Y3C2 (R-3m); rVV10; volume 21.4 Å³ per atom
Zr4Si2CN (P-3m1), (0001) in-plane biaxial strain of -0.75%; PBEsol; volume 15.3 Å³ per atom
Cd2PbS3 (Imm2), +1.5% axial strain in the [001] direction; PBEsol; volume 27.7 Å³ per atom
RbK2ReO4 (I-4), at 15 GPa; PBEsol; volume 14.6 Å³ per atom
CaGe2Te3 (Immm); r2SCAN; volume 28.9 Å³ per atom
WTiGe (I4mm); r2SCAN; volume 15.5 Å³ per atom
AuKC2 (P4/mmm); PBEsol; volume 23.2 Å³ per atom
TaCuN2 (P4/mmm); PBEsol; volume 9.9 Å³ per atom [experiment: TaCuN2 (R-3m): volume = 12.38 Å³/atom (293 K, diffraction)]
La2InAl (P4/mmm); SCAN; volume 29.1 Å³ per atom
InScAl3N5 (R3m), -2.4% uniaxial strain along [0001]; r2SCAN; volume 12.0 Å³ per atom
Ti2AlAg (P4/mmm); SG4; volume 16.0 Å³ per atom
LiZrIrSi (F-43m); r2SCAN; volume 14.8 Å³ per atom